DFT results

Co2O8P2Pd (P21/c) by r2SCAN → net magnetization 0.61 Bohr magnetons per atom
Li2NbBiO6 (R-3) by PBE → average electron effective mass 0.74 m₀
Li3Pb (Fm-3m) by r2SCAN → density of states within about 0.2 eV of the Fermi energy 0.315 states/eV per atom, mean Fermi speed 8.587 10⁵ m/s, Voigt–Reuss–Hill shear modulus 18.19 GPa, modulus of elasticity (Hill average) 44.56 GPa, elastic stiffness coefficient c11 36.22 GPa, elastic stiffness coefficient c12 22.40 GPa
MoNSiZr (R3m), lattice fixed to that of ZrNbSiN by r2SCAN → density of states within about 0.2 eV of the Fermi energy 0.701 states/eV per atom, mean Fermi speed 3.087 10⁵ m/s
MoO6W (Pm), (001) biaxial strain, ε = +3% by PBEsol → calculated electronic band gap 1.79 eV
H2Mg2O5Si (Imm2) by TPSS → calculated minimum direct band gap 5.022 eV
Mn2ZnS3 (Immm) by LDA (remark: not the ground state) → net magnetization 1.33 Bohr magnetons per atom
Ni2Pt (P-3m1) by LDA → calculated electronic band gap 0.00 eV
Eu4Ge12Pd (I4/mmm) by PBE+U → max. atomic spin moment m_s 6.700 μ_B
CoLi14MnO9 (P3) by PBE+U → max. atomic spin moment m_s 4.450 μ_B
ReSTe (R3m), (0001) biaxial strain, ε = -1% by r2SCAN+rVV10 → density of states within about 0.2 eV of the Fermi energy 0.750 states/eV per atom, mean Fermi speed 3.161 10⁵ m/s
scandium oxide (R-3c), uniaxial [1-100] strain of -2% by PBEsol → lowest ω_opt(Γ) (< 0 if imaginary) 203.9 cm-1
Ir7Ni (C2/m), -1.2% biaxial strain in the (100) plane by PBEsol → longest Ir bond length in the first coordination shell 2.698 angstrom, relative change in the (100) interplanar spacing 0.677 %
CuNiS2Se2 (P2/m), uniaxial [001] strain of +0.5% by PBEsol → lattice constant a 4.782 angstrom, cell length b 3.634 angstrom, c 5.777 angstrom, ρ 5.695 g/cm^3, ⟨d_NN⟩ 2.292 angstrom, distance from sulfur to the closest atom in its first coordination shell 2.106 angstrom
Ge4Si3Sn (P3m1) by PBEsol → formation energy from the elements 0.07 eV per atom
ZrSSe (P3m1) by PBE+D3(BJ) → ρ 4.849 g/cm^3, ⟨d_NN⟩ 2.598 angstrom, lattice constant a 3.686 angstrom, c 5.885 angstrom, avg. NN distance at the Zr site (6 neighbors) 2.622 angstrom
SeTe7W4 (Pm) by GLLB-SC → hole eff. mass (directional harmonic avg.) 0.517 m₀
GeO5W (I4mm), lattice fixed to that of SnWO5 by HSE06@PBE → calculated electronic band gap 2.74 eV
GeSi5C5Sn (Pm), -2% biaxial strain in the (001) plane by PBE+D3(BJ) → volume 12.0 Å³/atom
HfN3VZr (P-3m1), P-3m1 configuration, 0% heteroatomic pairs by PBE (remark: doubtful) → energy relative to the P3m1 ordering 2.972 meV/atom
fluorite hafnium oxide by PBEsol → Poisson's ratio ν_H in the Hill approximation 0.307, speed of sound (longitudinal, polycrystalline) 6.261 km s⁻¹, transverse wave speed c_T in a polycrystalline solid 3.304 km s⁻¹, θ_D from the mean sound velocity 501.6 K [measured: HfO2 (P21/c): Debye temperature = 484 K (polycrystal, from elastic constants, from sonic-resonance elastic moduli); HfO2 (phase not stated): Poisson's ratio = 0.2]
PdTe2 (P-3m1), +1.2% biaxial strain in the (0001) plane by CHGNet 0.3.0 (machine-learned potential) → lowest ω_opt(Γ) (< 0 if imaginary) 75.74 cm-1
GeO8Si2Sn (Imm2), under biaxial strain of +2% in the (010) plane, other dimensions fixed by r2SCAN → hole eff. mass (directional harmonic avg.) 1.378 m₀
Sn3SiO8 (R-3), -0.5% biaxial strain in the (0001) plane by optB88-vdW → volume 10.6 Å³/atom
boron nitride (P-6m2), (0001) biaxial strain, ε = +1.5% by rev-vdW-DF2 → volume 9.1 Å³/atom [measured: unstrained BN (F-43m): volume = 5.91 Å³/atom (diffraction)]
WMoGeSi3 (P4mm), -2% biaxial strain in the (001) plane by PBE → density of states within about 0.2 eV of the Fermi energy 0.135 states/eV per atom
wurtzite AlN (P63mc) by PBE+D3(BJ) → average high-frequency dielectric constant 4.550, isotropically averaged refractive index n(λ → ∞) 2.133, double refraction (n_e − n_o) 0.051 [measured: electronic permittivity = 4.6, refractive index = 2.2]
O6Ti3V (R3), uniaxial [11-20] strain of +2.25% by PBEsol (remark: doubtful) → density of states within about 0.2 eV of the Fermi energy 0.272 states/eV per atom
Bi2GeSeTe3, 2D slab by SCAN (remark: doubtful) → valence band maximum below the vacuum level 6.12 eV
Hf3SnO8 (I-42m) by SevenNet-l3i5 (machine-learned potential) → formation energy from the elements -3.00 eV per atom
Pb2TiNbO6 (P4/mmm), -0.75% biaxial strain in the (001) plane by PBE → relative change in the (001) interplanar spacing 0.577 %
AuInO4Zn (R3m) by PBE+D3 → density of states within about 0.2 eV of the Fermi energy 0.236 states/eV per atom